DFT (r2SCAN) gives Mg2RuCl6 (space group C2/m) a magnetic moment of 0.00 Bohr magnetons per atom. hybrid DFT (HSE06) gives powellite (calcium molybdate) an E_form of -2.55 eV per atom. In the lab, CaMoO4 (I41/a) shows a formation enthalpy of -1546 kJ/mol (tetragonal, 298 K). r2SCAN+D4 predicts that (C16H17ONTe)(C16H17O2N) (space group P1) has an E_form of -0.07 eV per atom. DFT (r2SCAN) predicts that GaTaN2 (space group P63/mmc) has a D_calc of 11.57 g/cm³, an E_compound − E_competing phases of 303 meV/atom and an energy of cohesion of 5.76 eV per atom. r2SCAN+U, without spin-orbit coupling, averaged at 300 K, over all directions gives Mg35Mn4GeO40 (space group C2/m) an average hole effective mass of 49.33 m_e. DFT (r2SCAN) gives the (110) Y2AgGa surface (space group Fm-3m) a work function Φ of 3.58 eV. DFT (PBEsol) predicts that NaCeZr2N4 (space group R-3m) has a D_calc of 6.21 g/cm³, an E_compound − E_competing phases of 50 meV/atom and a total DOS at the Fermi energy of 0.29 per eV per atom. r2SCAN+rVV10 gives TlV3O8 (space group P21/m) an area-averaged γ of the equilibrium crystal shape (ECS) of 0.42 J/m2, a surface area fraction of the dominant form on the equilibrium crystal shape of 34 %, an equilibrium crystal shape (ECS) flatness of 2.01, an elongation of the crystal's equilibrium form of 1.01, a sphericity of the Wulff shape of 0.85 and a formation energy ΔE_f for a 5 nm crystallite of -2.319 eV per atom. hybrid DFT (HSE06) gives Cs2Ba14Ti2O17 (space group P4/nmm) a calculated energy band gap of 0.00 eV. DFT (r2SCAN) predicts that a neutral vacancy on the dysprosium sublattice in DyRuB2 (space group Pnma) (Dy-rich) has an E_form of 4.25 eV. r2SCAN+rVV10 predicts that OsC2O2I2 (space group P21/c) has an E_form of -0.59 eV per atom. hybrid DFT (HSE06) gives copper germanium sulfide (space group Cmc21) a calculated smallest direct band-gap energy E_g,dir of 0.54 eV, a calculated E_g (with SOC) of 0.54 eV, a D_calc of 4.39 g/cm³ and an E_compound − E_competing phases of 21 meV/atom. As measured, Cu2GeS3 (Cc) has a band gap of 1.65 eV (powder, 295 K, quantum-efficiency edge). As measured, Cu2GeS3 (tetragonal) has a density of 4.45 g/cm³. DFT (r2SCAN) gives Y2Zr2N3 (space group R-3m) an E_form of -1.62 eV per atom. DFT (r2SCAN) predicts that LaDyGe (space group I4/mmm) has a shear modulus μ of 36 GPa and a Young's modulus of 89 GPa. G₀W₀@r2SCAN (with r2SCAN's spin-orbit coupling added) predicts that HfTiMoO7 (space group P21/m) has a calculated min. direct gap (G0W0, incl. SOC) of 3.91 eV and a calculated energy of the minimum direct gap above E_g in G₀W₀ with SO coupling of 0.00 eV. DFT (r2SCAN) predicts that the (10-12) LaNiSnH2 surface (space group P63/mmc) (different surface termination, without spin polarization) has a surface energy of 1.12 J/m2. r2SCANh gives Ga16Al15Si2As31 (space group Cm) a calculated energy band gap of 1.70 eV. hybrid DFT (HSE06) predicts that HgZn13Ga2Al2S16Cl8 (space group P-4) has a calculated energy band gap of 2.84 eV. DFT (r2SCAN) gives CuMg7Zn8Be15AlTe32 (space group P-42m) a bulk modulus of 50 GPa. DFT (r2SCAN) gives the (001) Sr5ZnSn2N2 surface (space group P4/mmm) (remark: on the Sr2N side of (001), N next to Sr, H to N) an energy of dissociatively adsorbed NH3 with adjacent fragments, using the r²SCAN functional of -1.71 eV. r2SCAN+rVV10 gives Sr3MgCdAs2Se2 (space group P63mc) a magnetic moment of 0.00 Bohr magnetons per atom. DFT (r2SCAN) predicts that MnCoB2 (space group P-1) has a D_calc of 7.02 g/cm³, an E_compound − E_competing phases of 40 meV/atom, an energy of cohesion of 5.42 eV per atom and a total DOS at the Fermi energy of 0.36 per eV per atom. r2SCAN+rVV10 gives the (011) HgSn7S8 surface (space group Pmc21) a surface energy of 0.35 J/m2. DD-RSH-CAM with spin-orbit coupling gives Na2HfGeO5 (space group P212121) a calculated energy band gap of 6.90 eV.